According to GFN1-xTB (tight binding), SiBi4Te7 (P-3m1) (-1.5% biaxial strain in the (0001) plane) has a volume of 28.2 Å³/atom. At the vdW-DF-cx level, YPt2Ge2 (I4/mmm) shows a volume of 18.5 Å³/atom. At the r2SCAN+D3(BJ) level, MgY2Cu2 (P4/mbm) shows a volume of 21.1 Å³/atom. Measurements on it find a volume of 21.76 Å³/atom (diffraction). At the HSE06 hybrid DFT level, Ta6Pt7 (R-3m) shows a volume of 16.5 Å³/atom. At the MACE-MPA-0 (machine-learned potential) level, FePtAl (P63/mmc) shows a volume of 14.1 Å³/atom. At the PET-MAD-S 1.6 (machine-learned potential) level, tin monocarbide (P-6m2) shows a volume of 14.3 Å³/atom. At the MACE-MPA-0 (machine-learned potential) level, B5PAs3Sb (R3m) ((0001) in-plane biaxial strain of -1%) shows a volume of 14.1 Å³/atom. According to HSEsol, AlTaNi2 (P4/mmm) has a volume of 12.5 Å³/atom. At the r2SCAN+rVV10 level, Cr2N (I41/amd) shows a volume of 9.3 Å³/atom. Experiment gives Cr2N (P-31m) a volume of 9.97 Å³/atom (diffraction). At the rev-vdW-DF2 level, TeSbCl (P3m1) shows a volume of 31.0 Å³/atom. At the DFT (PBEsol) level, BaSrHf2O6 (P4/mmm) shows a volume of 14.0 Å³/atom. At the HSE06+D3(BJ) level, C6H12N2S4 (P-1) (at 1 GPa) shows a volume of 9.9 Å³/atom.